First-principles data

[PBE+D3(BJ)] MoCrS4 in No. 187: B0 = 59 GPa
[HSE06@PBE] MgZn3O4 in Pm: calculated band-gap energy = 3.0 eV [measured: MgZn3O4 (alloy, P63mc): band gap 3.83 eV (film, optical absorption)]
[DFT-LDA] Mn2SSe in No. 12: net spin moment = 0.0 μB per atom
[GGA-PBE] HoNiSn in No. 62: E_f = -0.7 eV/atom
[GGA-PBE] HfZrGe2O8 in No. 47: a-axis length = 3.092 Å, cell parameter along the b axis = 6.668 Å, cell parameter along the c axis = 6.716 Å, crystal density = 6.512 g/cm³, mean nearest-neighbor separation = 1.989 Å
[PBE+D3] LiHP2O6 in No. 155: mean atomic volume = 7 Å3/atom
[PBE+U] K2Mn6O13 in No. 12: maximum site-projected spin moment = 3.360 Bohr magnetons
[GGA-PBEsol] Sb2S in No. 64, at 6 GPa: N(E) within ~0.4 eV of EF = 0.460 states/eV per atom